DFT results

At the r²SCAN level, orthorhombic RuAsO4 (space group Cmmm, orthorhombic) shows a magnetic moment of 0.00 μ_B/atom.

According to r²SCAN, tetragonal Ta4SiP (space group P4/mcc, tetragonal) has a mean atomic volume of 15.7 A^3/atom.

At the Boltzmann equation in PET-MAD, on a structure that the potential relaxed and DFT didn't level, BiRhO3 (space group Cmcm) (temperature: 300) shows an off-diagonal share of the lattice thermal conductivity at room temperature in an MLIP-based BTE calculation of 1 %, a Γ_4ph/Γ_total of heat-carrying modes (300 K, BTE, ML potential) of 7 % and a phonon mean free path at which the normalized cumulative κL reaches 0.5 (BTE with an MLFF, T = 300 K) of 31.1 nm.

At the HSE06 level, monoclinic Rb2Po2O5 (space group P21/c, monoclinic) shows a calculated bandgap energy of 2.07 eV.

According to an independent-particle absorption spectrum (r2SCAN, shifted to HSE06's gap), tetragonal CaS2C2N2 (space group P-421m, tetragonal) (gap: HSE06, wavelength: 546, thickness: 500) (remark: on HSE06's gap) has an α(546 nm) of 0.00 per μm, a photovoltaic efficiency limit for an absorber thickness of 500 nm of 0.0 %, a real refractive index (546 nm) of 2.05, an optical birefringence at 546 nm of 0.837 and a Vd of 20.8.

According to r²SCAN, orthorhombic Mn2MgB4 (space group Immm, orthorhombic) has a mean atomic volume of 8.9 A^3/atom.

At the r²SCAN level, trigonal Sn3CuMg5 (space group P3m1, trigonal) shows a magnetic moment of 0.00 μ_B/atom.

At the r²SCAN level, hexagonal Sn5Nb3Cs (space group P6/mmm, hexagonal) shows a D_calc of 5.98 g/cm^3, an energy above the lowest-energy combination of other phases of 124 meV atom⁻¹, a cohesive energy (E_coh) of 4.13 eV per atom and a DOS at the Fermi level of 0.59 per eV per atom.

At the r2SCAN+rVV10 level, monoclinic Bi2TlCsS4 (space group Pm, monoclinic) shows a D_calc of 6.30 g/cm^3, an energy above the lowest-energy combination of other phases of 7 meV atom⁻¹ and a cohesive energy (E_coh) of 3.28 eV per atom.

According to r2SCAN+rVV10, monoclinic Au3Si3P5 (space group Cm, monoclinic) has a mean atomic volume of 21.2 A^3/atom.

According to r2SCAN+rVV10, orthorhombic NaGe2Si4 (space group Cmcm, orthorhombic) has a D_calc of 3.35 g/cm^3, an energy above the lowest-energy combination of other phases of 100 meV atom⁻¹, a cohesive energy (E_coh) of 4.03 eV per atom and a DOS at the Fermi level of 0.27 per eV per atom.

At the r2SCAN+rVV10 level, monoclinic Th2CuTe6 (space group P21/m, monoclinic) shows a ratio of the largest to the intermediate principal plasma frequency of 16.1.

According to HSE06, monoclinic RbPSe2F2 (space group C2/c, monoclinic) has a calculated minimum direct energy gap of 3.71 eV.

According to HSE06 with spin-orbit coupling, ScHTeS (space group Cmc21) has an overall uniaxial spin fraction at the valence band maximum in HSE06 of 100 % and a HSE06 VBM valley splitting of 0.000 meV.

According to r2SCAN+rVV10 with independent particles and G0W0's gap, tetragonal MgCs2I2Cl2 (space group I4/mmm, tetragonal) has a high-frequency dielectric constant ε∞ in the independent-particle approximation of 2.92, a Vd of 48.1, a spread of the absorption onset energy E_onset between polarisations of 0.13 eV and an α(230 nm) of 0.00 per μm.

At the r2SCAN+rVV10 level, tetragonal Fe2KAs2 (space group I4/mmm, tetragonal) shows a maximum on-site magnetic moment of 2.82 Bohr magnetons, a Js of 0.00 T, an absolute DOS spin polarization at EF of 0.0 % and an energetic preference for ferromagnetism over the lowest-lying alternative ordering of -252 meV per magnetic atom.

At the r²SCAN level, Li5Pd4 (space group P-3m1) shows a D_calc of 6.37 g/cm^3, an energy above the lowest-energy combination of other phases of 20 meV atom⁻¹, a cohesive energy (E_coh) of 3.07 eV per atom and a DOS at the Fermi level of 0.29 per eV per atom.

At the r2SCAN, from the Fermi surface level, orthorhombic YNaSi2 (space group Amm2, orthorhombic) shows a mean plasma frequency of 1.91 eV.

According to r2SCAN+rVV10, orthorhombic MnAs2 (space group I212121, orthorhombic) has a formation energy from the elements of -0.14 eV per atom.

At the r2SCAN+rVV10 level, tetragonal BeSrH4 (space group I41/amd, tetragonal) shows a D_calc of 2.66 g/cm^3, an energy above the lowest-energy combination of other phases of 55 meV atom⁻¹ and a cohesive energy (E_coh) of 3.01 eV per atom.

In the lab, SrLiSb (Pnma) shows a volume of 27.29 Å³/atom (diffraction). At the LDA level, cubic SrLiSb (space group F-43m, cubic) shows a mean atomic volume of 31.5 A^3/atom.

According to PBEsol, monoclinic Ag4TeSeS6 (space group Cm, monoclinic) has a magnetic moment of 0.00 μ_B/atom.

According to r²SCAN, tetragonal In2YbSr2H2 (space group I4/mmm, tetragonal) has a D_calc of 5.64 g/cm^3, an energy above the lowest-energy combination of other phases of 13 meV atom⁻¹, a cohesive energy (E_coh) of 2.77 eV per atom and a DOS at the Fermi level of 0.43 per eV per atom.

At the PBEsol level, tetragonal SnSrGe2 (space group P4/mmm, tetragonal) (wavelength: 532, thickness: 10) shows a minimum plasma energy over polarizations of 5.98 eV, an intermediate principal plasma energy normalized to the largest of 1, a R at 532 nm of 80 %, a −Re(ε)/Im(ε) at a wavelength of 532 nm of 1.49, a CIELAB lightness of 92 and an a* (CIE 1976 L*a*b*) of 0.00.